DFT results

PBE gives HfZr2GeO8 (Cm) a cell volume per atom of 13.6 Å³/atom.

PET-OMat-S (machine-learned potential) predicts that ReTcO₆ (P4/mmm) has a cell volume per atom of 13.4 Å³/atom.

LDA gives gamma-TiAl (P4/mmm) a cell volume per atom of 15.2 Å³/atom.

PET-MAD-S 1.6 (machine-learned potential) predicts that Tl2SnPbI6 (P4/mmm) has a cell volume per atom of 47.7 Å³/atom.

PET-OMAD-S (machine-learned potential) predicts that K₂PbPBr (Cmmm) has a cell volume per atom of 34.3 Å³/atom.

PBE+D3(BJ) gives Zr2Br5Cl3 (P1) (+1.2% biaxial strain in the (010) plane) a cell volume per atom of 31.4 Å³/atom.

PET-OMat-S (machine-learned potential) predicts that AgAuCu3Al5 (Cm) has a cell volume per atom of 15.5 Å³/atom.

PET-OMat-S (machine-learned potential) predicts that SnHfGe₂ (R3m) has a cell volume per atom of 29.6 Å³/atom.

PET-MAD-S 1.6 (machine-learned potential) predicts that Ag₂I₃ (R3̄c) (at 4 GPa) has a cell volume per atom of 28.9 Å³/atom.

PBE predicts that YNb (R-3m) has a cell volume per atom of 23.4 Å³/atom.

r²SCAN predicts that ordered W₀.₅Mo₁.₅N (C2/m) (-2% biaxial strain in the (010) plane) has a cell volume per atom of 11.8 Å³/atom.

PET-MAD-S 1.6 (machine-learned potential) predicts that WMoAgAl₅ (P4/mmm) (+1.2% biaxial strain in the (100) plane) has a cell volume per atom of 15.5 Å³/atom.

r²SCAN predicts that CoCu5 (P4/mmm) has a cell volume per atom of 11.4 Å³/atom.

PBEsol gives C15 HfW₂ a cell volume per atom of 17.7 Å³/atom. When it is measured, the volume is 18.28 Å³/atom (diffraction).

AM05 gives tetragonal HfO₂ (+2.4% uniaxial strain along [001]) a cell volume per atom of 11.1 Å³/atom. Measurements on unstrained HfO2 (P21/c) find a volume of 11.53 Å³/atom (diffraction).

r²SCAN gives Rb2KInF6 (Fm-3m) a cell volume per atom of 19.0 Å³/atom. Measurements on it find a volume of 18.78 Å³/atom (298 K, diffraction).